Computed values

crystal & symmetry & case & functional & remark & result & observed \\
\hline
trigonal PrIrPtB & P3$_{2}$12, #153 & - & PBE & 4f moments left out & net magnetic moment 0.00 μB per atom & - \\
ScMgAlH8 & P2 & - & r²SCAN & - & formation energy -0.20 eV per atom & - \\
monoclinic TiICl$_{2}$ & C2/m, #12 & - & r2SCAN+U+rVV10 & - & volume 28.5 Å³ per atom & - \\
rhombohedral RbNa$_{2}$Au$_{3}$Sb$_{2}$ & R-3m, #166 & - & r²SCAN & - & volume 27.4 Å³ per atom & - \\
tetragonal K$_{7}$Ni$_{2}$Cl$_{4}$F$_{7}$ & I4/mmm, #139 & - & r²SCAN & - & largest atomic moment 1.68 μB; magnetisation 0.00 T; lead of parallel spins over the best other order -74 meV per magnetic atom & - \\
Ca2YN2 & P63/mmc & - & r²SCAN & - & net magnetic moment 0.00 μB per atom & - \\
cubic PbVF$_{6}$ & Fm-3m, #225 & element: K & derived from the filling of voids (a learned potential's choice of filling) & - & capacity on filling it with K 65 mAh/g & - \\
LiIrB & P63/mmc & no spin & r²SCAN & - & volume 13.8 Å³ per atom & LiIrB (Fddd): volume 12.21 Å³/atom (diffraction) \\
tetragonal Cs$_{3}$TiF$_{7}$ & P4/mbm, #127 & - & r²SCAN & - & formation energy -3.43 eV per atom & - \\
monoclinic Mn$_{6}$Fe$_{3}$Se$_{10}$ & P2, #3 & - & r²SCAN & - & density 4.48 g/cm³; cohesive energy 3.77 eV/atom & - \\
Cr3Si-type Nb$_{3}$Rh & - & - & PBE & - & volume 17.2 Å³ per atom & volume 16.73 Å³/atom (diffraction) \\
trigonal NaLu$_{2}$O$_{2}$N & P-3m1, #164 & - & r²SCAN & - & net magnetic moment 0.00 μB per atom & - \\
hollandite RbRu$_{4}$O$_{8}$ & - & - & r2SCAN+rVV10 & - & net magnetic moment 0.00 μB per atom & - \\
PbBiTe4 & P-3m1 & - & r2SCAN+rVV10 & - & net magnetic moment 0.00 μB per atom & - \\
triclinic Y$_{6}$CoI$_{11}$ & P-1, #2 & - & r2SCAN+U+rVV10 & - & formation energy -1.31 eV per atom & - \\
orthorhombic KNi$_{5}$As$_{3}$ & Cmcm, #63 & - & r²SCAN & - & density 6.87 g/cm³; cohesive energy 4.00 eV/atom; states at Fermi level 0.54 per eV per atom & - \\
monoclinic Ba$_{2}$BiO$_{3}$I & P2/m, #10 & - & r2SCAN+rVV10 & - & formation energy -2.24 eV per atom & - \\
TiGeSiO6 & I212121 & - & HSE06 & - & formation energy -2.53 eV per atom & - \\
monoclinic K$_{2}$CoTiO$_{4}$ & C2/m, #12 & - & r2SCAN+U & - & volume 12.5 Å³ per atom & - \\
CrVO4 & I41md & - & PBE+U & - & density 4.57 g/cm³ & - \\
cubic Ba$_{2}$PaMoO$_{6}$ & Fm-3m, #225 & - & r2SCAN+U & - & density 7.38 g/cm³; energy above competing phases -41 meV/atom & - \\
tetragonal BaLuCuFeO$_{5}$ & P4mm, #99 & - & r2SCAN+U & - & net magnetic moment 0.00 μB per atom & - \\
monoclinic ZrMoI$_{7}$ & C2/m, #12 & - & r2SCAN+rVV10 & - & volume 39.9 Å³ per atom & - \\
orthorhombic Cs$_{2}$Zn$_{3}$GeSb$_{4}$ & C222, #21 & - & r²SCAN & - & net magnetic moment 0.00 μB per atom & - \\